DFT results

compound  symmetry  experimental value  theory  atomic volume [Å3/atom]
Ni12LaB6  Cmc2_1  volume 10.37 Å³/atom (diffraction)  HSE06+D3  9.7
xenotime-type lutetium orthophosphate  -  volume 11.45 Å³/atom (diffraction)  PBEsol, at 300 K with vibrations, on the crystal relaxed again in that  11.5